DFT results

Within r2SCAN+rVV10, Pr3HfSb5 (P63/mcm) is found to have a mass density of 8.07 g/cm3, an energy above the convex hull of competing phases of 13 meV/atom and a DOS(EF) of 0.36 per eV per atom.
Within G0W0@r2SCAN, SnI2 (Pmmn) (start: r²SCAN) is found to have a min. Eg^dir (G0W0, r2SCAN start) of 2.36 eV and an offset of the smallest direct gap above the band gap in G0W0 starting from r2SCAN of 0.16 eV. Measurements on SnI2 (layered 2H-PbI2 type (1T) monolayer, P-3m1) find a band gap of 2.9 eV (monolayer, film, scanning tunnelling spectroscopy).
Cd(HCO2)(OH) (Pmn21) was studied in hybrid DFT (HSE06), where its calculated Eg (direct) equals 4.88 eV.
NaMo2S4 (Pnnm) was studied in DFT (r2SCAN), where its transparency bandwidth above the lowest plasmon energy equals 0.00 eV, its width of the energy window where the principal components of Re ε differ in sign equals 0.00 eV, its C* equals 10, its lightness in CIE L*a*b* colour space equals 64, its CIELAB red–green component equals -2 and its b* color value (+ yellow, − blue) equals -9.
Within DFT (r2SCAN), RbKLuF5 (C2/m) is found to have a clamped-ion dielectric permittivity ε(∞) of 2.10.
NaGaSn (P-6m2) was studied in r2SCAN with spin-orbit coupling, where its E_inv (r2SCAN, negative for inverted bands) equals -0.62 eV.
Rb2GeAs2 (Ibam) was studied in DFT (PBE), where its E_f equals -0.4 eV atom⁻¹.
Within DFT (r2SCAN), Ba2ScVO6 (Fm-3m) (remark: without LO-TO splitting) is found to have a highest phonon wavenumber at q = 0 (without LO–TO splitting) of 755 cm^-1.